First-principles data

1. Sr4In5La (space group P4/mmm): r²SCAN density of states within about 0.2 eV of the Fermi level 0.533 states/eV per atom
2. La8O8Te3S (space group P4/mmm): GGA-PBEsol volume 21 Å³ per atom
3. C₁₄H₁₂O₈S₄ (space group P1̄, triclinic), +0.5% uniaxial strain along [001]: DD-r2SCANH theoretical band gap 2.8 eV
4. yttrium(III) chloride (space group Pmmn, orthorhombic): rev-vdW-DF2 onset of strong absorption (10 per μm) 4.271 eV, reflectance at 589 nm 11.38 %, refractive index at 589 nm 2.018, extinction coefficient at 589 nm 0.000, refractive index at 193 nm 2.568, extinction coefficient at 193 nm 0.696
5. FeAcSrO₄ (space group I4mm, tetragonal), spins up-up-down: rev-vdW-DF2 net moment 0.1 μB per atom
6. Al₂Ag₂La (space group I4/mmm, tetragonal): GGA-PBEsol density of states within about 0.2 eV of the Fermi level 0.633 states/eV per atom
7. Zn₂Co₃ (space group P4/mmm, tetragonal): MACE-MPA-0 (machine-learned potential) elastic constant C44 104.2 GPa, Poisson's ratio (Hill average) 0.326, longitudinal speed of sound in a polycrystal 5.181 km/s, transverse speed of sound in a polycrystal 2.635 km/s, elastic Debye temperature 384.2 K
8. Hg₃Mg₄Se₃Te₄ (space group R3m, rhombohedral), on the lattice of Cd4Hg3Se3Te4: HSE theoretical smallest direct gap 0.843 eV
9. CoTi₂N₂ (space group I4/mmm, tetragonal): MACE-MPA-0 (machine-learned potential) shear modulus (Hill average) 122.8 GPa, Young's modulus (Hill average) 314.8 GPa, elastic constant C11 414.9 GPa, elastic constant C12 205.6 GPa, elastic constant C13 133.1 GPa, elastic constant C33 400.3 GPa
10. Zn₂Ni₄CoFeC₂ (space group I4/mmm, tetragonal): GGA-PBEsol density of states within about 0.2 eV of the Fermi level 0.542 states/eV per atom, shear modulus (Hill average) 100.3 GPa, Young's modulus (Hill average) 263.1 GPa, elastic constant C11 325.6 GPa, elastic constant C12 227.9 GPa, elastic constant C13 123.5 GPa
11. Cu2CdSnS2Se2 (space group P1), P1 order with 50% unlike pairs: GGA-PBEsol volume 22 Å³ per atom
12. Mg₆Pb₂Se₇S (space group Cm, monoclinic): MACE-MPA-0 (machine-learned potential) (remark: without LO-TO splitting) top optical phonon 262 cm⁻¹
13. C32H16O6 (space group P21/c), at 3 GPa: mTASK theoretical band gap 1.1 eV
14. InAlPAs (space group P3m1): M11 theoretical band gap 5.7 eV
15. C2S (space group P2₁/m, monoclinic): MACE-MPA-0+D3(BJ) (machine-learned potential) bulk modulus 77 GPa [lab value: Ca2SiO4 (P21/c): bulk modulus 103 GPa (powder)]
16. molybdenum disulphide (space group R3̄m, rhombohedral): rev-vdW-DF2 volume 17 Å³ per atom [lab value: MoS2 (R3m): volume 17.68 Å³/atom (diffraction)]